ZrPd4Au4 (space group I4/mmm); TASK; density of electronic states g(E) within roughly 0.2 eV on either side of the Fermi level 0.228 states/eV per atom
ordered Cs0.5Rb0.5LaO2 (space group No. 187); PBEsol; calculated electronic band gap 3.01 eV
Al3Co2Ta (space group No. 123); SevenNet-0 (machine-learned potential); C44 79.31 GPa; Voigt-Reuss-Hill Poisson ratio ν_VRH 0.385; polycrystalline P-wave velocity 5.820 km/s; speed of sound (shear waves, polycrystal) 2.514 km/s; elastic Debye temperature θ_D 355.4 K
IrCsF6 (space group No. 166), +1.5% uniaxial strain along [0001]; MACE-MPA-0 (machine-learned potential); V/N 21.1 Å³ per atom
AlIn4CuO8 (space group No. 216); r²SCAN; net spin moment 0.01 μB per atom
Y2BiO2 (space group I4/mmm), +3.6% uniaxial strain along [100]; PBEsol; calculated electronic band gap 0.00 eV; vs observed: unstrained Y2BiO2 (I4/mmm): band gap 0 eV (a metal, no gap)
Lu3CP (space group No. 63), on the lattice of Sc3CP; r2SCAN+SOC; calculated electronic band gap 0.00 eV
AuPd (space group No. 227); r²SCAN; calculated density 15.51 g/cm3; average nearest-neighbor distance 2.843 angstrom; lattice parameter along the a axis 8.041 angstrom
C2H6Cd (space group P21/c); r2SCAN+D3(BJ); distance from H to its farthest first-shell neighbor 1.092 angstrom
Zr4N3 (space group No. 160), +1.6% biaxial strain in the (0001) plane, other dimensions held; LAK; calculated electronic band gap 0.00 eV
MgSn2Pb2Se5 (space group No. 160); r²SCAN; calculated E_g^dir 0.315 eV
Al9Cu2 (space group No. 14), +4.5% shear strain between [010] and [100]; PBEsol; density of electronic states g(E) within roughly 0.4 eV on either side of the Fermi level 0.347 states/eV per atom; shear stress τ 1.555 GPa
Zn2PbMgSe2S2 (space group No. 8); optB86b-vdW; calculated E_g^dir 1.898 eV
C14H14N4O6 (space group No. 2), +1.5% uniaxial strain along [100]; r2SCAN+D3(BJ) (remark: without LO-TO splitting); highest Γ-point phonon frequency 3456 cm-1
TiSe2 (space group No. 166), at 2 GPa; rMS-RPBEl; density of electronic states g(E) within roughly 0.2 eV on either side of the Fermi level 0.246 states/eV per atom; mean magnitude of the group velocity on the Fermi surface 3.853 10⁵ m/s
C6H10INO2 (space group No. 2), at 8 GPa; LDA; hole eff. mass (directional harmonic avg.) 1.950 mₑ
LiGaS2 (space group I-42d); LDA (remark: without LO-TO splitting); highest Γ-point phonon frequency 405 cm-1
MoC (space group No. 194); r²SCAN; bulk modulus B 286 GPa
C6H18F2N2Pd (space group C2/m); r2SCAN+rVV10; V/N 7.5 Å³ per atom
MnPd (space group P4/mmm), at 6 GPa; PBEsol (remark: not the ground state; doubtful); c lattice constant 3.402 angstrom; distance from Mn to its farthest first-shell neighbor 2.861 angstrom; vs observed: MnPd (P4/mmm) at ambient pressure: a = 2.877, c = 3.585 Å (diffraction)
C4H12Br4FeP (space group No. 216), at 1 GPa; r2SCAN+D3(BJ); net spin moment 0.23 μB per atom
PtCo (space group No. 164); PET-OMat-S (machine-learned potential); lowest zone-center optical phonon frequency (negative if imaginary) 49.28 cm-1
MgRbP (space group No. 129); r²SCAN; bulk modulus B 29 GPa
C4H12Br4FeAs (space group F-43m); LDA; largest on-site spin moment 3.548 Bohr magnetons
Ni7Ta (space group No. 225), -1.5% uniaxial strain along [110]; PBEsol; calculated density 11.06 g/cm3; average nearest-neighbor distance 2.472 angstrom; shortest Ni nearest-neighbour distance 2.472 angstrom; distance from Ni to its farthest first-shell neighbor 2.512 angstrom; mean transverse strain ε_trans 0.460 %
SO2 (space group P21), at 0.5 GPa; HSE06+D3; distance from O to its farthest first-shell neighbor 1.424 angstrom; change in cell volume -6.821 %
G-phase Al12Mn; PBEsol+DMFT; largest long-lived d-shell local moment in the paramagnetic state 0.216 Bohr magnetons; max. d-shell μ_inst 1.948 Bohr magnetons; effective mass enhancement 1.087
ordered GeS0.2Te0.8 (space group No. 166); SevenNet-l3i5 (machine-learned potential); enthalpy of formation -0.09 eV atom⁻¹
AsN2F5 (space group No. 71); HSE06+D3 (remark: doubtful: two programs disagree under rev-vdW-DF2); calculated electronic band gap 6.59 eV
V3C (space group No. 59); PBEsol; enthalpy of formation -0.33 eV atom⁻¹
RhV (space group No. 65); PBEsol; density of electronic states g(E) within roughly 0.2 eV on either side of the Fermi level 0.820 states/eV per atom; mean magnitude of the group velocity on the Fermi surface 2.735 10⁵ m/s
high-temperature hexagonal Al2BaO4, +1.2% uniaxial strain along [0001]; HSE06; lattice parameter along the a axis 5.196 angstrom; c lattice constant 8.994 angstrom; calculated density 4.032 g/cm3; average nearest-neighbor distance 1.917 angstrom; shortest Ba nearest-neighbour distance 2.906 angstrom; distance from Ba to its farthest first-shell neighbor 3.000 angstrom; vs observed: unstrained Al2BaO4 (P63): density 3.99 g/cm³; unstrained Al2BaO4 (P6322): a = 5.224, c = 8.777 Å (diffraction)